{"compound": "CdZn3Se2Te2", "space_group": "Pm", "method": "LDA", "effective mass of electrons [m_0]": 0.07}
{"compound": "PbHfO3", "space_group": "P4mm", "method": "PBE", "calculated bandgap energy [eV]": 2.3, "measured": "PbHfO3 (perovskite, Pbam): band gap 3.4 eV (optical measurement)"}
{"compound": "Ga4Al2PAs5", "space_group": "Cm", "system": "+3% biaxial strain in the (100) plane", "method": "r²SCAN", "effective mass of electrons [m_0]": 0.09}
{"compound": "Pb2SnTiO6", "space_group": "P4/mmm", "method": "r²SCAN", "remark": "doubtful", "effective mass of electrons [m_0]": 0.77}
{"compound": "layered LiCrO2", "method": "PBE", "remark": "not the ground state", "largest local magnetic moment (spin contribution) [Bohr magnetons]": 3.054, "measured": "ordered moment 2.68 μB (for Cr, give or take 0.13)"}
{"compound": "ScTaO4", "space_group": "P-4m2", "method": "r²SCAN", "remark": "doubtful", "effective mass of electrons [m_0]": 0.72}
{"compound": "SnSSe", "space_group": "R3m", "system": "ε = +1.6% along [1-100], all other strain components zero", "method": "PBE", "ΔE vs. the undeformed cell [meV per atom]": 1.382, "uniaxial normal stress (compression negative) [GPa]": 1.016}
{"compound": "MgPbSSe", "space_group": "R3m", "system": "-0.8% biaxial strain parallel to (11-20)", "method": "PBE", "effective mass of electrons [m_0]": 0.28}